[r2SCAN+rVV10] Ag3MnP2O8 [P-1]: maximum atom-resolved spin moment = 3.445 μB
[HSE06 hybrid DFT] Rb2CuCl2Br2 [Cmce]: maximum atom-resolved spin moment = 0.594 μB
[HSE06 hybrid DFT] Mg2PN3 [Cmc21], Y substituting for Mg, 1 in 16 (remark: doubtful: differences from other cells or methods may come from unequal k-meshes, smearings or other settings): maximum atom-resolved spin moment = 0.233 μB
[vdW-DF-C09] RbKMnF6 [F-43m]: maximum atom-resolved spin moment = 2.596 μB
[GGA-PBEsol] perovskite NaCoF3 (remark: not the ground state): maximum atom-resolved spin moment = 2.619 μB [experiment: ordered moment = 2.89 μB (for Co, at 4 K, by neutron diffraction, on a powder)]
[PBEsol+SOC] CsFeF4 [P4/nmm] (remark: not the ground state): maximum atom-resolved spin moment = 4.174 μB, maximum magnitude of the site-projected orbital moment = 0.012 μB
[HSE06 hybrid DFT] CeY3S6 [P21/m], (010) surface, 5.9 Å film: maximum atom-resolved spin moment = 0.980 μB
[r2SCAN meta-GGA] V2Ti2O7 [C2/m], (010) surface, 4.3 Å film: maximum atom-resolved spin moment = 1.545 μB
[GGA-PBEsol] RbFeS2O8 [P-3] (remark: not the ground state): maximum atom-resolved spin moment = 3.950 μB
[GGA-PBEsol] GdZnAsO [P4/nmm]: maximum atom-resolved spin moment = 6.833 μB
[r2SCAN-L] MgFePO5 [P1]: maximum atom-resolved spin moment = 3.832 μB
[r2SCAN meta-GGA] CaZrF6 [Cmme], neutral Ca antisite on the Zr site, calculated in a cell of 32 atoms (remark: doubtful: the cell's symmetry or starting geometry may have kept it from a lower structure): maximum atom-resolved spin moment = 0.304 μB
[r2SCAN meta-GGA] Li4OsH6 [R-3c], neutral vacant Os site, calculated in a cell of 44 atoms (remark: doubtful: the run may have ended in a false, metastable or unconverged electronic or spin state): maximum atom-resolved spin moment = 0.345 μB
[DFT-LDA] CrSeBr [Pmmn], isolated sheet, number of layers: 1: maximum atom-resolved spin moment = 2.715 μB, magneto-crystalline anisotropy energy per atom (positive values indicate an easy axis) = -0.061 meV per atom, areal magnetocrystalline anisotropy energy density of the film (easy axis positive) = -0.339 mJ/m², local orbital moment on the most magnetic species = -0.001 μB
[DFT-LDA] Tl2MnCl6 [Fm-3m]: maximum atom-resolved spin moment = 2.626 μB, magneto-crystalline anisotropy energy per atom (positive values indicate an easy axis) = 0.000 meV per atom, magneto-crystalline anisotropy energy (MAE) per volume (positive values favour an easy axis) = 0.000 MJ/m³, local orbital moment on the most magnetic species = 0.007 μB
[r2SCAN meta-GGA] (11-20) BaIrSbO6 surface [P312], d_slab = 5.3 Å: maximum atom-resolved spin moment = 0.000 μB
[GGA-PBEsol] Cs2CrF6 [Fm-3m], (110) surface, 9.4 Å film: maximum atom-resolved spin moment = 1.818 μB
[HSEsol] Ti3VTe6 [R-3] (remark: doubtful): maximum atom-resolved spin moment = 2.505 μB
[Hartree-Fock] Cu15IrAl16O32 [R-3m]: maximum atom-resolved spin moment = 1.456 μB
[GGA-PBEsol] (100) FeCoPd2 surface [I4/mmm], d_slab = 7.5 Å (remark: doubtful: the result may have an error that comes from the set-up or the analysis): maximum atom-resolved spin moment = 3.173 μB
[GGA-PBEsol] Na2NiPbO4 [P2/m]: maximum atom-resolved spin moment = 1.548 μB
[GGA-PBEsol] LaTiP2O8 [C2]: maximum atom-resolved spin moment = 0.693 μB
[GGA-PBEsol] H2FePO5 [C2/c] (remark: not the ground state): maximum atom-resolved spin moment = 3.904 μB
[r2SCAN meta-GGA] LuVO3 [Pnma]: maximum atom-resolved spin moment = 1.617 μB [experiment: ordered moment = 1.18 μB (distorted perovskite, for V, 4.2 K, neutron diffraction)]
[r2SCAN meta-GGA] RbBeF3 [P212121], neutral H interstitial, 40-atom cell (remark: doubtful: two programs disagree under PBEsol): maximum atom-resolved spin moment = 0.803 μB
[HSE06+D3(BJ)] W2SSe2Te [P3m1], neutral vacant W site (next to 3 Se and 3 Te), calculated in a cell of 24 atoms: maximum atom-resolved spin moment = 0.000 μB
[rVV10] Tl2ReBr6 [C2/m] (remark: not the ground state): maximum atom-resolved spin moment = 2.049 μB
[DFT-LDA] BaOsTeO6 [P312]: maximum atom-resolved spin moment = 1.369 μB
[HSE06 hybrid DFT] ZnNiGaO4 [Imma]: maximum atom-resolved spin moment = 0.881 μB
[GGA-PBEsol] (100) SmNi2Ge2 surface [I4/mmm], d_slab = 8.1 Å (remark: doubtful: the result may have an error that comes from the set-up or the analysis): maximum atom-resolved spin moment = 5.664 μB
[TASK] glaserite-type Rb3NaRu2O8: maximum atom-resolved spin moment = 1.134 μB
[DD-RSH-CAM] Ag2InBSe4 [I-4], Bi substituting for Se, 1 in 16 (remark: doubtful: differences from other cells or methods may come from unequal k-meshes, smearings or other settings): maximum atom-resolved spin moment = 0.176 μB